r2SCAN+rVV10 gives C15H16N4O2 (space group P-1) a cell volume per atom of 8.7 Å^3/atom.

r2SCAN gives V4W5 (space group C2/m) a cell volume per atom of 14.7 Å^3/atom.

r2SCAN predicts that Pd2CuSn4 (space group R-3m) has a cell volume per atom of 20.8 Å^3/atom.

r2SCAN gives MgV2Ru3 (space group P4/mmm) a cell volume per atom of 13.9 Å^3/atom.

r2SCAN+rVV10 gives CaSc2Se4 (space group Fd-3m) a cell volume per atom of 27.1 Å^3/atom.

r2SCAN predicts that Am5CmN6 (space group C2/m) has a cell volume per atom of 15.7 Å^3/atom.

r2SCAN+rVV10 gives Tl2ZnSnS4 (space group I-42m) a cell volume per atom of 24.3 Å^3/atom.

r2SCAN+rVV10 predicts that In2PaI4Cl2 (space group C2/m) has a cell volume per atom of 38.0 Å^3/atom.

Measurements on NiB (Cmcm) find a volume of 8.02 Å³/atom (diffraction). r2SCAN predicts that nickel monoboride (space group Pnma) has a cell volume per atom of 7.9 Å^3/atom.

r2SCAN+U+rVV10 predicts that Rb2MoI2Br4 (space group C2/m) has a cell volume per atom of 35.0 Å^3/atom.

r2SCAN gives NiRh2Sn4 (space group C2/m) a cell volume per atom of 19.4 Å^3/atom.

r2SCAN+rVV10 gives Bi2Po2Se (space group R-3m) a cell volume per atom of 34.1 Å^3/atom.

r2SCAN gives Sr2Mg2In3 (space group Cmcm) a cell volume per atom of 30.1 Å^3/atom.

As measured, Co(C4H6N8)(N3)2 (P-1) has a volume of 10.53 Å³/atom (293 K, diffraction). r2SCAN+rVV10 gives Co(C4H6N8)(N3)2 (space group P-1) a cell volume per atom of 9.9 Å^3/atom.

r2SCAN gives MgNiRh2C (space group P4/mmm) a cell volume per atom of 12.3 Å^3/atom.

r2SCAN predicts that TlCu2Te2 (space group I4/mmm) has a cell volume per atom of 25.0 Å^3/atom.

When C14H16AuS6 (P-1) is measured, the volume is 11.90 Å³/atom (293 K, diffraction). r2SCAN+rVV10 predicts that C14H16AuS6 (space group P-1) has a cell volume per atom of 11.2 Å^3/atom.

r2SCAN gives MgCr2O7 (space group P21) a cell volume per atom of 14.3 Å^3/atom.

r2SCAN predicts that BaFeIrP2 (space group I-4m2) has a cell volume per atom of 19.6 Å^3/atom.

r2SCAN gives HfZr3Co8 (space group R3m) a cell volume per atom of 13.9 Å^3/atom.

r2SCAN predicts that Zr2Mn4Fe3C3 (space group C2/c) has a cell volume per atom of 11.9 Å^3/atom.

r2SCAN gives Tm4Ni13C4 (space group Cmmm) a cell volume per atom of 12.4 Å^3/atom.

r2SCAN+rVV10 gives CsNaZrCl6 (space group P-31c) a cell volume per atom of 34.0 Å^3/atom.

r2SCAN gives Ba2SrBiO5 (space group Cmc21) a cell volume per atom of 18.2 Å^3/atom.

r2SCAN+rVV10 predicts that C10H10Br4Cl2CuN2 (space group C2/c) has a cell volume per atom of 14.5 Å^3/atom.

r2SCAN+rVV10 gives Cs2Na2CeSe4 (space group C2/m) a cell volume per atom of 32.0 Å^3/atom.

r2SCAN gives ScNi6Cu6 (space group Immm) a cell volume per atom of 11.9 Å^3/atom.

r2SCAN+U predicts that TlCdMoF6 (space group P-31c) has a cell volume per atom of 18.8 Å^3/atom.

r2SCAN predicts that Fr3FeH6 (space group Fm-3m) has a cell volume per atom of 19.5 Å^3/atom.

When C6H18N8O6S2 (P-1) is measured, the volume is 9.19 Å³/atom (100 K, diffraction). r2SCAN+rVV10 predicts that C6H18N8O6S2 (space group P-1) has a cell volume per atom of 8.8 Å^3/atom.

r2SCAN gives Ag6In5Ga (space group Immm) a cell volume per atom of 19.9 Å^3/atom.

r2SCAN gives Y5RhIn4 (space group P4/mmm) a cell volume per atom of 25.2 Å^3/atom.